{"formula": "Ag2In2IClBr2", "sg": "P4mm", "xc": "PBE", "formation energy [eV/atom]": -0.53}
{"formula": "cubic perovskite PbSnO3", "sg": "Pm-3m", "measured": "PbSnO3 (Fd-3m): band gap = 2.8 eV (powder, UV-vis diffuse reflectance)", "xc": "rSCAN", "calculated smallest direct gap [eV]": 2.800}
{"formula": "Pt5NiGe3Si", "sg": "Amm2", "xc": "PBE", "calculated band gap [eV]": 0.00}
{"formula": "BaTaO3", "sg": "Pm-3m", "xc": "BLYP", "volume [Å³/atom]": 14.5}
{"formula": "SiGe", "sg": "P63/mmc", "xc": "PBEsol", "mean Fermi velocity [10⁵ m/s]": 11.63}
{"formula": "zirconium titanate (ZrTiO4)", "sg": "P2/c", "case": "+1% isotropic strain within the (010) plane", "measured": "unstrained ZrTiO4 (alloy, Pbcn): band gap = 3.65 eV (diffuse reflectance at room temperature)", "xc": "PBEsol", "calculated smallest direct gap [eV]": 2.849}
{"formula": "Al2PAs", "sg": "Cm", "xc": "r2SCAN", "mean distance from the Al site to its 4 nearest neighbours [Å]": 2.414}
{"formula": "ZrSi3C2Ge2", "sg": "P3m1", "case": "at a pressure of 15 GPa", "xc": "PBE", "density of states within about 0.2 eV of the Fermi level [states/eV per atom]": 0.306}
{"formula": "wurtzite gallium nitride", "case": "-1% isotropic strain within the (0001) plane", "measured": "unstrained GaN (P63mc): highest zone-centre phonon = 692 cm⁻¹ (300 K, inelastic x-ray scattering)", "xc": "r2SCAN", "remark": "without LO-TO splitting", "highest zone-center phonon frequency [cm-1]": 706}
{"formula": "RuAsP", "sg": "Pmn21", "case": "ε_[001] = -0.75%, uniaxial", "measured": "unstrained RuAsP (phase not stated): band gap = 0.8 eV", "xc": "r2SCAN", "calculated band gap [eV]": 0.61}
{"formula": "InGa3As4", "sg": "P3m1", "xc": "r2SCAN", "hole mass (harmonic mean over directions) [m_e]": 0.097}
{"formula": "CdZnSSe", "sg": "Pmm2", "xc": "MACE-MPA-0 (machine-learned potential)", "shear modulus (Hill average) [GPa]": 19.63, "Young's modulus (Hill average) [GPa]": 52.31, "Poisson's ratio (Hill average)": 0.333, "longitudinal speed of sound in a polycrystal [km/s]": 4.027, "transverse speed of sound in a polycrystal [km/s]": 2.017, "elastic Debye temperature [K]": 230.8}
{"formula": "Sc3In2N5", "sg": "R-3m", "case": "-1.5% isotropic strain within the (0001) plane", "xc": "PBEsol", "lattice constant a [Å]": 3.185, "lattice constant c [Å]": 39.23, "density [g/cm³]": 6.279, "mean distance to the nearest neighbour [Å]": 2.238, "shortest distance from In to its first shell of neighbours [Å]": 2.298, "longest distance from In to its first shell of neighbours [Å]": 2.299}
{"formula": "NbSnS2Se2", "sg": "P3m1", "xc": "PBE", "density of states within about 0.2 eV of the Fermi level [states/eV per atom]": 0.406}
{"formula": "VWN2", "sg": "Pmm2", "xc": "r2SCAN", "volume [Å³/atom]": 9.4}
{"formula": "calcium metaniobate (CaNb2O6)", "sg": "Pbcn", "case": "+0.75% isotropic strain within the (001) plane", "xc": "PBE0@PBE", "remark": "doubtful: the step to a band edge, which was taken from another method's bands, may not hold here", "calculated band gap [eV]": 6.47}